## ordered Mg<sub>0.5</sub>Zn<sub>0.5</sub>O (Pmn2<sub>1</sub>), +1.6% (001) biaxial strain
GW (G₀W₀@PBE) results
theoretical E<sub>g</sub>^dir: 3.416 eV
experiment: Mg0.5Zn0.5O (alloy, P63mc): band gap = 4.5 eV (film)

## H<sub>4</sub>SnN<sub>2</sub>F<sub>2</sub> (C2/m), +2.25% shear, axes [001] and [010]
GW (G₀W₀@PBE) results
theoretical E<sub>g</sub>^dir: 5.629 eV